Calculated properties

orthorhombic ordered Sn0.4Si0.6 [Imm2], shear strain of +2.25% between the [100] and [001] directions / PBE+D3(BJ) / calculated energy gap: 0.00 eV
trigonal ordered Si0.5Ge0.5 [P3m1] / GFN1-xTB (tight binding) / elastic stiffness constant C33: 143.8 GPa / elastic stiffness constant C44: 35.26 GPa / polycrystalline Poisson's ratio ν (Hill average): 0.280 / empirical-model Hv: 6.030 GPa / aggregate compressional wave velocity VP: 6.006 km/s / transverse elastic wave velocity in the polycrystal: 3.321 km/s
Sc2InGaO6 [R3], +2% biaxial strain in the (11-20) plane, other dimensions held / HSE06+D3(BJ)-ATM / calculated energy gap: 5.13 eV
tetragonal AlC2ScZn [P-4m2] / PET-OMat-S (machine-learned potential) / atomic volume: 13.6 Å³ per atom
trigonal AlBaHSi [P3m1], under biaxial strain of +3% in the (10-10) plane, other dimensions fixed / GW (G0W0@PBE) (remark: doubtful: the step to a band edge, which was taken from another method's bands, may not hold here) / calculated energy gap: 0.94 eV
hexagonal Al3C5Hf3 [P6_3/mmc], biaxial ε∥ = +1%, (0001) plane / MS2 / DOS within ~0.4 eV of EF: 0.082 states/eV per atom
tetragonal Ca2O6TaTi [P4/mmm], at a pressure of 12 GPa / DFT-PBEsol / lattice constant a: 3.854 angstrom / unit cell dimension c: 7.709 angstrom / crystal density: 5.872 g/cm^3 / average nearest-neighbor distance: 2.050 angstrom
tetragonal AgIn [P4/mmm], biaxial ε∥ = +1%, (100) plane / DFT (LDA) / DOS within ~0.2 eV of EF: 0.332 states/eV per atom / mean carrier speed at the Fermi energy: 11.93 10⁵ m/s
tetragonal TaAs (tantalum arsenide) [I4_1md] / DFT-PBEsol / formation energy per atom: -0.59 eV atom⁻¹
orthorhombic Al2InN3 [Cmc2_1] / B3LYP / calculated energy gap: 3.84 eV
trigonal CdPb2SeTe2 [P3m1], at a pressure of 3 GPa / DFT (LDA) / incompressibility: 69 GPa
Co2GeSi [P4/mmm] / DFT-r2SCAN (remark: doubtful: it includes the strain energy of another functional's geometry) / formation energy per atom: -0.12 eV atom⁻¹
trigonal Pt3SSe9V2 [P3m1] / PBE+D3(BJ) / formation energy per atom: -0.47 eV atom⁻¹
orthorhombic GeSi2 [Imma], at a pressure of 3 GPa / DFT-PBEsol / lowest optical-branch frequency at the BZ center (negative for an imaginary mode): 92.78 cm-1
cubic RbPbBr3 [Pm-3m] / DFT-PBEsol / effective mass of electrons: 0.19 m₀
cubic Ni3Zr [Pm-3m], fixed TiNi3 cell / DFT (LDA) (remark: doubtful: the average over energy may be far from the value at the Fermi level itself, and can even change the other way) / DOS within ~0.2 eV of EF: 0.433 states/eV per atom / mean carrier speed at the Fermi energy: 2.041 10⁵ m/s
CuAsN2 [I-42d] / PET-MAD-S 1.6 (machine-learned potential) / incompressibility: 164 GPa
trigonal GaIn5N6 [P3m1], under biaxial strain of +3% in the (11-20) plane, other dimensions fixed / PET-MAD-S 1.6 (machine-learned potential) / E_strained − E_unstrained: 26.11 meV per atom / mean in-plane stress σ∥ (positive = tensile): 8.812 GPa
rhombohedral C3Hf2W2 [R-3m], +1% uniaxial deformation along [0001] / DFT-PBE / DOS within ~0.2 eV of EF: 0.484 states/eV per atom / E_strained − E_unstrained: 1.230 meV per atom / axial stress under uniaxial loading (tensile positive): 3.058 GPa
rutile germanium dioxide, at a pressure of 10 GPa / DFT-PBEsol / lattice constant a: 4.354 angstrom / unit cell dimension c: 2.867 angstrom / crystal density: 6.394 g/cm^3 / average nearest-neighbor distance: 1.870 angstrom / shortest Ge–X distance (X in the first shell): 1.870 angstrom / largest Ge–ligand distance in the first coordination shell: 1.878 angstrom; vs lab value: GeO2 (P42/mnm) at ambient pressure: a = 4.395, c = 2.86 Å (X-ray diffraction); GeO2 (α, tetragonal, P42/mnm) at ambient pressure: density = 6.239 g/cm³ (293 K)
hexagonal diamond (carbon) / DFT-r2SCAN / incompressibility: 452 GPa; vs lab value: C (diamond, Fd-3m): bulk modulus = 442 GPa (ultrasonic measurement)
orthorhombic O6Sr2TiZr [Amm2] / DFT-PBE / atomic volume: 13.7 Å³ per atom
monoclinic GeO6PbW [P2] / DFT-PBEsol / effective mass of electrons: 1.39 m₀
hexagonal FeO4Tl6 [P6_3mc] / PBE+U / atomic volume: 27.3 Å³ per atom